1. I7 Se1 Ta3 [P6₃mc], at p = 4 GPa: PBE0@PBE theoretical Eg 1.84 eV
2. yttrium gallium aluminum nitride (YGa₂AlN₄) [R3m]: r2SCAN theoretical Eg 1.26 eV
3. monoclinic Se [P2₁/c], biaxially strained by -0.5% in the (001) plane: HSE06@PBE theoretical Eg 1.95 eV [measured: unstrained Se (β, P21/c): band gap = 1.74 eV]
4. tantalum germanide (Ta₅Ge₃) [I4/mcm], biaxially strained by +1% in the (001) plane: r2SCAN theoretical Eg 0.00 eV [measured: unstrained Ta5Ge3 (α, I4/mcm): band gap = 0 eV (metallic, no gap)]
5. hafnium zirconium titanium oxide (HfZr₂TiO₈) [Pm]: WC theoretical Eg 3.36 eV
6. cobalt tantalum oxide (CoTa₂O₆) [C2/m], (001) in-plane biaxial strain of -2.4%, no out-of-plane cell relaxation: PBEsol (remark: doubtful: the gap is so narrow that the bands may be crossed or inverted) theoretical Eg 0.09 eV [measured: unstrained CoTa2O6 (trirutile, P42/mnm): band gap = 3.22 eV (powder, UV-Vis diffuse reflectance)]
7. SnGe3Te4 [C2/m], -1.2% uniaxial strain along [100]: LDA theoretical Eg 0.00 eV
8. rutile SnO₂: LAK theoretical Eg 1.94 eV [measured: band gap = 3.5 eV (n-type electrode)]
9. α-Si₃N₄ [P31c]: PBE theoretical Eg 4.69 eV [measured: optical gap = 5.6 eV (powder, diffuse reflectance edge)]
10. hafnium zirconium oxide (HfZrO₄) [I4̄m2]: GW (G0W0@PBE) theoretical Eg 5.90 eV
11. Ge3 N8 Si3 [C2], (100) in-plane biaxial strain of -3%, no out-of-plane cell relaxation: PBEsol theoretical Eg 3.39 eV
12. calcium cadmium mercury sulfide (CaCdHg₆S₈) [P4̄2m]: PBE0@PBE theoretical Eg 1.67 eV
13. strontium zirconium titanium oxide (Sr₂ZrTiO₆) [I4/m], -0.5% [001] uniaxial strain: HSE03 theoretical Eg 3.92 eV
14. potassium sodium iodide (KNaI₂) [R3̄m]: PBEsol theoretical Eg 3.71 eV
15. cobalt iron chromium sulfide (CoFeCr₄S₈) [F4̄3m]: PBEsol (remark: not the ground state; doubtful) theoretical Eg 0.00 eV
16. manganese tin carbide (Mn₃SnC) [R3̄m]: PBE theoretical Eg 0.00 eV [measured: Mn3SnC (Pm-3m): band gap = 0 eV (a metal, no gap)]